r2SCAN meta-GGA gives cubic CsKNaAs in F-43m an average volume per atom of 31.9 Å^3/atom. r2SCAN+rVV10 gives H3AsO4 in P1 (no spin) an average volume per atom of 9.1 Å^3/atom. r2SCAN+rVV10 gives monoclinic CsRbFe2Te4 in C2 an average volume per atom of 36.3 Å^3/atom. DFT (PBE) gives cubic perovskite SrFeO3 an average volume per atom of 11.3 Å^3/atom. r2SCAN meta-GGA gives monoclinic H2B4O7 in P21 an average volume per atom of 7.0 Å^3/atom. r2SCAN+D4 predicts that tetragonal SbPO4 in I41 has an average volume per atom of 12.1 Å^3/atom. DFT (PBE) predicts that tetragonal NpRh2As2 in I4/mmm has an average volume per atom of 17.8 Å^3/atom. HSEsol gives K3NaS2 in P4/nmm an average volume per atom of 30.0 Å^3/atom. r2SCAN+D4 gives Au3AsI in R-3m an average volume per atom of 28.6 Å^3/atom. r2SCAN meta-GGA predicts that orthorhombic Cs2AgAuO2 in Imm2 has an average volume per atom of 27.1 Å^3/atom. r2SCAN meta-GGA gives β-FeSi2 an average volume per atom of 12.2 Å^3/atom. Measurements on it find a volume of 12.54 Å³/atom (diffraction). r2SCAN meta-GGA gives tetragonal HfCo4Si2 in P42/mnm an average volume per atom of 12.4 Å^3/atom. r2SCAN meta-GGA gives CeMg2Ni8B in R-3m an average volume per atom of 12.3 Å^3/atom. r2SCAN+rVV10 predicts that rhombohedral B6P in R-3m has an average volume per atom of 8.7 Å^3/atom. r2SCAN+rVV10 gives NaSr2GdTe4 in I4/mmm an average volume per atom of 34.4 Å^3/atom. r2SCAN meta-GGA gives cubic Fe2AlSi in Fm-3m an average volume per atom of 10.7 Å^3/atom. r2SCAN meta-GGA predicts that orthorhombic Ti3Sn has an average volume per atom of 18.1 Å^3/atom. r2SCAN meta-GGA gives AgF3 in R-3c an average volume per atom of 15.2 Å^3/atom. DFT (PBE) predicts that orthorhombic LiSr2Si3 in Fmmm has an average volume per atom of 24.0 Å^3/atom. DFT (PBE) predicts that monoclinic Y2RuIrGa2 in P21/m has an average volume per atom of 19.2 Å^3/atom. r2SCAN meta-GGA gives monoclinic CaAlSiN3 in Pc an average volume per atom of 11.7 Å^3/atom. HSE06 hybrid DFT gives MgBe4CdAs4 in R-3m an average volume per atom of 17.9 Å^3/atom. r2SCAN+U gives CeNb2O6 in Cmmm an average volume per atom of 13.7 Å^3/atom. r2SCAN meta-GGA gives orthorhombic EuPd in Cmcm an average volume per atom of 24.8 Å^3/atom. r2SCAN meta-GGA gives hexagonal K3Sc(O2)3 in P63/m an average volume per atom of 17.8 Å^3/atom. r2SCAN meta-GGA gives hexagonal LuZn2GaO5 in P63/mmc an average volume per atom of 12.0 Å^3/atom. r2SCAN+U gives orthorhombic Mn3GeO5 in C222 an average volume per atom of 13.9 Å^3/atom. r2SCAN meta-GGA predicts that hexagonal PuB2 in P6/mmm has an average volume per atom of 11.8 Å^3/atom. Measurements on it find a volume of 11.57 Å³/atom (diffraction). r2SCAN meta-GGA gives tetragonal Sr2Fe3O4Cl2 in I4/mmm an average volume per atom of 16.9 Å^3/atom. DFT (PBE) predicts that cubic Ru2ZrGe in Fm-3m has an average volume per atom of 15.5 Å^3/atom. r2SCAN meta-GGA gives ScAgSi in P-62m an average volume per atom of 17.6 Å^3/atom. r2SCAN meta-GGA gives Fe2WN3 in P-6m2 an average volume per atom of 9.7 Å^3/atom.